Calculated properties

crystal	symmetry	system	method	magnetic moment [μB per atom]	experimental value
AlNiCoRu	F-43m	-	DFT (PBE)	0.48	-
MoBaAs2O8	C2/m	-	DFT (PBE)	0.17	-
beta-FeB(010) surface	-	8.8 Å thick film	DFT (PBEsol)	0.61	-
NiGdSi(100) surface	P4/nmm	4.0 Å thick film	DFT (PBEsol)	2.44	-
Fe9Th2Gd	R3m	-	PBEsol+U	1.97	-
CuRu3	Pm-3m	(111) surface, 4.3 Å film	DFT (PBEsol)	0.26	-
YGdSb2	R-3m	-	DFT (PBE)	1.74	-
Cu3Au-type Pt3V	-	-	DFT (PBE)	0.31	saturation moment per atom = 0.025 μB (4.2 K, high-field magnetization to 150 kOe)